Simulation summary

r²SCAN gives VRu₂ (space group Immm) (-0.8% biaxial strain in the (100) plane) a maximum first-shell Ru–neighbour separation r_max of 2.733 Å and an out-of-plane strain normal to (100) of 0.840 %.
PBEsol predicts that wurtzite AlN (space group P63mc) has a minimum optical phonon frequency ω_min at the Γ point (imaginary modes negative) of 235.0 cm^-1, a Tr(κ_L)/3 at 300 K of 305.3 W/m-K, a κ_lat ⊥ c at 300 K of 316.1 W/m-K, a c-axis κ_lat at 300 K of 283.8 W/m-K and an orientation-averaged phonon thermal conductivity at 300 K for isotopically pure material of 305.7 W/m-K. Measurements on it find a thermal conductivity of 250 W/(m K) (ceramic), a thermal conductivity of 180 W/(m K) (wurtzite, ceramic) and a thermal conductivity of 170 W/(m K) (packaging ceramic).
HSE06 gives CaMgSe₂ (space group R3̄m) (remark: doubtful: it includes the strain energy of another functional's geometry) a ΔE_f of -1.79 eV/atom.
r2SCAN+D4 predicts that Ca2CdTe3 (space group P-3m1) (remark: without LO-TO splitting) has a maximum zone-center phonon frequency (no LO-TO splitting) of 225 cm^-1.
PBEsol predicts that Sr₂MgCu (space group P4mm) (remark: without LO-TO splitting) has a maximum zone-center phonon frequency (no LO-TO splitting) of 221 cm^-1.
PET-MAD-S 1.6 (machine-learned potential) gives Ra₂AsI (space group R3̄m) a Hill shear modulus of 8.12 GPa, a Young's modulus (Voigt–Reuss–Hill average) of 21.43 GPa, an elastic modulus C11 of 36.73 GPa, an elastic modulus C12 of 10.89 GPa, an elastic modulus C13 of 15.24 GPa and an elastic modulus C33 of 24.51 GPa.
evGW@r2SCAN gives In4AlN5 (space group R3m) a calculated electronic band gap of 0.75 eV.
MACE-MPA-0 (machine-learned potential) gives Pb2GeSiS8 (space group C2/m) a ΔE_f of 0.01 eV/atom.
PBEsol predicts that CuNiO₂ (space group C2/m) (-1% biaxial strain in the (001) plane) has a calculated electronic band gap of 0.00 eV. In the lab, CuNiO2 (phase not stated) shows a band gap of 2.4 eV (sol-gel film, grain size 115 nm).
r²SCAN gives Cs₂KLa₃TeSe₅ (space group Cm) a volume per atom of 36.6 Å3/atom.
optB88-vdW gives BaSrSTe (space group R3m) a volume per atom of 35.1 Å3/atom.
BEEF-vdW gives AlSBr (space group Pmn2₁) a volume per atom of 28.3 Å3/atom.
WC gives Cd₃Be₃S₅Te (space group P3m1) an electronic DOS in a window of about ±0.4 eV centered on the Fermi energy of 0.071 states/eV per atom.
PBEsol+DMFT gives PdSe2F (space group C2221) (+3% uniaxial strain along [100]) a largest long-lived d-shell local moment in the paramagnetic state of 0.146 μB, a largest instantaneous d-electron local moment of 1.005 μB and a quasi-particle mass in units of the bare band mass of 1.177.
HSE06 predicts that Y₂Sc₃AgSe₈ (space group R3m) has a calculated electronic band gap of 2.31 eV.
HSE12 gives VMo₃ (space group P4/mmm) (remark: without LO-TO splitting) a maximum zone-center phonon frequency (no LO-TO splitting) of 307 cm^-1.
r²SCAN predicts that LiC₂Se₂ (space group C2/m) has a volume per atom of 21.2 Å3/atom.
r²SCAN predicts that Ba₂CaWO₆ (space group C2/m) (+2% uniaxial strain along [001], other dimensions held) has a minimum optical phonon frequency ω_min at the Γ point (imaginary modes negative) of 37.24 cm^-1, a direction-averaged optical dielectric constant of 4.153 and a n_∞ (orientational average) of 2.038.
vdW-DF2 gives ThOHI (space group R-3m) a m_e* of 2.84 m_e.
HSE06 predicts that BiTaO₄ (space group Cm) has a calculated minimum direct band gap of 4.751 eV. As measured, BiTaO4 (P-1) has a band gap of 3.06 eV (powder, UV-vis diffuse reflectance).
PET-OMAD-S (machine-learned potential) gives WPt (space group Pmma) a ΔE_f of -0.26 eV/atom.
r²SCAN predicts that Li₂O (space group P4₂/mnm) (-2.4% biaxial strain in the (110) plane) has a minimum optical phonon frequency ω_min at the Γ point (imaginary modes negative) of 132.1 cm^-1, a direction-averaged optical dielectric constant of 2.812 and a n_∞ (orientational average) of 1.677. In experiments on unstrained Li2O (Fm-3m), the electronic permittivity is 2.68 (infrared reflectivity) and the refractive index is 1.644 (at 589 nm, handbook value).
PBEsol predicts that V₄GaGeC₂ (space group P6̄m2) (remark: without LO-TO splitting) has a maximum zone-center phonon frequency (no LO-TO splitting) of 711 cm^-1.
PET-OMat-S (machine-learned potential) predicts that In₆P₅Sb (space group P3m1) has an incompressibility of 52 GPa.